{"formula": "rock-salt NaF", "lab value": "shear modulus 31.3 GPa (298 K, Hill average of single-crystal elastic constants, ultrasonic), Young's modulus 76.99 GPa (NaCl structure, polycrystal, 298 K, Voigt-Reuss-Hill average of single-crystal constants, from single-crystal elastic constants)", "xc": "r²SCAN+rVV10", "shear modulus μ [GPa]": 37, "elastic modulus [GPa]": 91}
{"formula": "half-Heusler HfRuSb", "xc": "r2SCAN", "mean atomic volume [Å³/atom]": 21}
{"formula": "(221) L21 ScNi₂Al surface", "case": "NM calculation", "xc": "r2SCAN", "electron work function [eV]": 3.6}
{"formula": "tetragonal CuBe₃S₄", "sg": "No. 121", "xc": "r2SCAN", "B0 [GPa]": 93}
{"formula": "(131̄) monoclinic AgCd₈Sb₁₅ surface", "sg": "No. 5", "xc": "r²SCAN+rVV10", "remark": "perhaps lowered by a distortion", "surface energy σ [J/m^2]": 0.5}
{"formula": "monoclinic GeIrSe", "sg": "No. 14", "xc": "r²SCAN+rVV10", "mean atomic volume [Å³/atom]": 18}
{"formula": "Y2Si4CN6", "sg": "P21/c", "xc": "an estimate of Ce³⁺'s light (r²SCAN+U ΔSCF and a learned potential's force constants, scaled to measurement)", "estimated Ce³⁺ 5d→4f emission energy [eV]": 2.22}
{"formula": "cubic ordered Mg₀.₅Cd₀.₅Ag", "sg": "No. 225", "lab value": "volume 18.29 Å³/atom (diffraction)", "xc": "r2SCAN", "mean atomic volume [Å³/atom]": 18}